TlZr₃ (Pm3̄n, cubic), Bi_Tl, 1 in 8
functional: DFT (PBEsol)
substitution energy E_sub: -0.19 eV

M'-LuTaO4 (P2/c)
functional: DFT (PBEsol)
average volume per atom: 11.8 A^3/atom
lab value: volume = 11.92 Å³/atom (diffraction)

ZrHfN(100) slab (Pmn2₁, orthorhombic), 6.6 Å film
functional: DFT (PBE)
⟨dNN⟩: 2.135 angstrom
slab thickness d between the centres of the outermost atoms: 4.762 angstrom
minimum distance between any two atoms: 2.042 angstrom

marcasite-type iron diselenide(010) slab (Pnnm, orthorhombic), 11.6 Å film
functional: DFT (PBE)
remark: doubtful
E_surf: 0.94 J m⁻²

ZnCd₂S₂Se (Imm2, orthorhombic), In_Cd (next to 4 S), 25% In
functional: DFT (PBE)
cell length a: 4.160 angstrom
unit cell dimension b: 4.177 angstrom
lattice constant c: 17.94 angstrom
mean distance between the dopant and its 4 nearest neighbours: 2.633 angstrom
volumetric strain based on volume per atom: 3.156 %

ordered Si₀.₅Ge₀.₅ (Cm, monoclinic)
functional: DFT-LDA
cell length a: 14.47 angstrom
unit cell dimension b: 3.886 angstrom
lattice constant c: 9.283 angstrom

ScCd3 (P63/mmc), (0001) surface, 7.2 Å film
functional: DFT (PBEsol)
remark: doubtful
workfunction: 4.05 eV

thallium gallium ditelluride (I4/mcm, tetragonal)
functional: r2SCAN0
calculated VBM–CBM gap: 1.91 eV
lab value: band gap = 0.84 eV (thermal gap from electrical transport)

epsilon-gallium monoselenide, Fe_Ga (site 2 of 2), 1 in 16
functional: PBE+D3(BJ)
remark: doubtful
substitution energy E_sub: 1.77 eV

rhombohedral lanthanum oxide fluoride (R3̄m, rhombohedral), neutral V_La, 24-atom cell, from the pure elements
functional: DFT (PBEsol)
ΔEf: 14.18 eV

BAlNP (R3m), (11-20) surface, 6.3 Å film
functional: WC
EA: 3.93 eV

WTaSe₄ (P6̄m2, hexagonal), P_Se (next to 3 Ta), 1 in 16
functional: rev-vdW-DF2
cell length a: 3.372 angstrom
lattice constant c: 12.95 angstrom
mean distance between the dopant and its 3 nearest neighbours: 2.442 angstrom
volumetric strain based on volume per atom: -0.551 %